Task: estimate the DFT-PBEsol result for wurtzite-derived beta-CuGaO₂ (remark: doubtful: the gap is so narrow that the bands may be crossed or inverted).
Answer: calculated band gap 0.1 eV
Measurements on it find an optical gap of 1.47 eV (at an unstated temperature, by diffuse reflectance, on a powder).

Task: estimate the DFT-PBEsol result for Ni₈N (Fm3̄m, No. 225) (spins alternating (001) planes).
Answer: density 8.902 g/cm³ and mean distance to the nearest neighbour 1.984 Å

Q: What does DFT-r2SCAN give for potarite (PdHg) (P4/mmm) (+1.5% shear strain between [100] and [001])?
A: The density of states within about 0.2 eV of the Fermi level is 0.259 states/eV per atom, the mean Fermi velocity is 10.33 10⁵ m/s, the energy relative to the unstrained cell is 0.827 meV/atom and the shear stress is 0.908 GPa.

Q: What does DFT-PBEsol give for Cs₂AuAs (Cmcm, No. 63)?
A: The mean electron mass is 0.38 m_e.

Q: What does DFT-HSE06 give for MnSn2TaO8 (Cmmm) (remark: doubtful)?
A: The calculated band gap is 1.7 eV.

Q: What does SevenNet-0 (machine-learned potential) give for TiWMn (I4mm, No. 107) (remark: doubtful: it relaxed to a cell whose proportions differ from the given one's by over 8%)?
A: The volume is 14 Å³/atom.

Task: estimate the DFT-HSE06 result for MgLa2GeO6 (R-3) (-3% biaxial strain in the (0001) plane).
Answer: calculated band gap 5.9 eV

Task: estimate the DFT-PBEsol result for MgMoF₆ (P3̄1c, No. 163).
Answer: lowest optical phonon at the zone centre (negative if imaginary) 87.58 cm⁻¹